At the DFT-PBEsol level, 36H-carborundum (-2.25% biaxial strain in the (0001) plane, other dimensions held) shows an electron effective mass of 0.53 electron masses. When unstrained SiC (α, wurtzite, P63mc) is measured, the electron mass is 0.6 m_e. According to PET-MAD-S 1.6 (machine-learned potential), CsMg4N2As (space group P4/mmm, No. 123) has a shear modulus (Hill average) of 26.82 GPa, a Young's modulus (Hill average) of 66.42 GPa, an elastic constant C11 of 143.4 GPa, an elastic constant C12 of 13.06 GPa, an elastic constant C13 of 5.35 GPa and an elastic constant C33 of 69.97 GPa. At the r²SCAN+D3(BJ) level, In5SbS4Te5 (space group P3m1, No. 156) shows a density of 5.930 g/cm³, a mean distance to the nearest neighbour of 2.786 Å, a lattice constant a of 4.042 Å, a lattice constant c of 28.94 Å and a mean distance from the In site to its first shell of neighbours of 2.770 Å. According to DFT-PBEsol, cadmium orthogermanate (space group I4/mmm, No. 139) (on the lattice of Pb2GeO4) has a reflectance at 589 nm of 21.48 %, a refractive index at 589 nm of 2.568, an extinction coefficient at 589 nm of 0.594, a refractive index at 193 nm of 2.102 and an extinction coefficient at 193 nm of 0.957. According to TASK, CsY2TlTe4 (space group P-6m2, No. 187) (-1.2% biaxial strain in the (0001) plane) has a calculated band gap of 2.2 eV. According to AM05, In4NAs3 (space group Pmm2, No. 25) (-0.75% biaxial strain in the (001) plane) has a density of states within about 0.2 eV of the Fermi level of 0.045 states/eV per atom. At the DFT (LDA) level, WRh3 (space group P63/mmc) shows a calculated band gap of 0.0 eV. According to rVV10, Al2TeSe4 (space group C2/m) (remark: without LO-TO splitting) has a highest zone-center phonon of 417 cm⁻¹. According to DFT (LDA), InSbF6 (space group C2/m) (+3% uniaxial strain along [100], other dimensions held) has a hole mass (harmonic mean over directions) of 0.992 m_e. At the WC level, LaYCu2O4 (space group P-3m1) shows a shear modulus (Hill average) of 26.16 GPa, a Young's modulus (Hill average) of 72.99 GPa, an elastic constant C11 of 168.1 GPa, an elastic constant C12 of 72.33 GPa and an elastic constant C13 of 86.61 GPa. According to HSE06+D3, indium selenide iodide (space group P3m1, No. 156) (on the lattice of InSeBr) has a mean distance to the nearest neighbour of 2.768 Å and a mean distance from the I site to its 3 nearest neighbours of 3.042 Å. According to r²SCAN0, C4Te6 (space group P21/c) has a calculated band gap of 1.6 eV. At the DFT-PBEsol level, L12 VPt3 shows a volume of 14 Å³ per atom. Experimentally, it has a volume of 14.59 Å³/atom (diffraction). According to DFT-HSE06, chalcopyrite zinc tin diarsenide (-1.5% biaxial strain in the (001) plane) has a strain normal to the (001) plane of 1.449 %. According to DFT-r2SCAN, RhCo3O (space group Pm-3m) has a formation energy of -0.1 eV per atom. At the rVV10 level, C36H30Te6 (space group P-1, No. 2) (remark: without LO-TO splitting) shows a highest zone-center phonon of 3120 cm⁻¹. At the DFT-PBEsol level, VPtPdCu (space group F-43m, No. 216) (remark: without LO-TO splitting) shows a highest zone-center phonon of 207 cm⁻¹. At the PET-OMAD-S (machine-learned potential) level, Pb2ZnS2Se (space group Cmc21, No. 36) (-0.5% biaxial strain in the (001) plane) shows an energy relative to the unstrained cell of 0.313 meV/atom and a mean in-plane stress, positive in tension of -0.373 GPa. According to DFT-r2SCAN, V2Ru4ZnSi (space group P4/nmm) (+3% biaxial strain in the (100) plane) (remark: doubtful) has an energy relative to the unstrained cell of 30.56 meV/atom. At the DFT-PBEsol level, HfTiPd2Ge4 (space group P4mm, No. 99) (on the lattice of HfTiNi2Ge4) shows an elastic constant C33 of 272.9 GPa, an elastic constant C44 of 98.61 GPa, a Poisson's ratio (Hill average) of 0.302, a longitudinal speed of sound in a polycrystal of 5.479 km/s, a transverse speed of sound in a polycrystal of 2.919 km/s and an elastic Debye temperature of 395.1 K. At the HSE06+D3 level, C2H6Cd (space group P21/c, No. 14) shows a calculated smallest direct gap of 4.979 eV. According to DFT-HSE06, GaAl2Sb3 (space group P63mc) has a calculated band gap of 1.1 eV. According to PET-OMat-S (machine-learned potential), post-perovskite diiron trioxide (-2.4% biaxial strain in the (010) plane) has a volume of 10 Å³ per atom. In experiments on unstrained Fe2O3 (R-3c), the volume is 10.04 Å³/atom (diffraction). At the DFT-PBEsol level, Ni3Pd (space group I4/mmm, No. 139) shows a volume of 12 Å³ per atom. At the DFT-PBEsol level, Cd4Cu2S5O (space group C2/m, No. 12) shows a formation energy of -0.3 eV per atom. At the r²SCAN+D3(BJ) level, zirconium(IV) selenide (space group R-3m, No. 166) shows a formation energy of -1.6 eV per atom. According to DFT-r2SCAN, SiGe (space group P63mc) has a bulk modulus of 84 GPa. At the MS0 level, Hf3Fe (space group P4/mmm, No. 123) shows a density of states within about 0.2 eV of the Fermi level of 0.962 states/eV per atom, a mean Fermi velocity of 3.433 10⁵ m/s, a spin polarisation near the Fermi level of 7.31 %, a largest spin moment on one atom of 1.102 μB and an energy relative to the Cmcm structure of -40.41 meV/atom. At the HSE06+D3 level, C6H14N4O6 (space group P21/c, No. 14) (+1.5% biaxial strain in the (100) plane) (remark: doubtful) shows an electron effective mass of 7.20 electron masses. At the rVV10 level, C14H24N2NiO15P4 (space group C2/c, No. 15) (at 1 GPa) (remark: without LO-TO splitting) shows a highest zone-center phonon of 3269 cm⁻¹. At the DFT-r2SCAN level, Co4PdMn (space group Cm) shows a magnetic moment of 1.8 μB per atom. According to rev-vdW-DF2, InGaS3 (space group Cmc21) (-1.2% biaxial strain in the (010) plane) has an electron effective mass of 0.20 electron masses.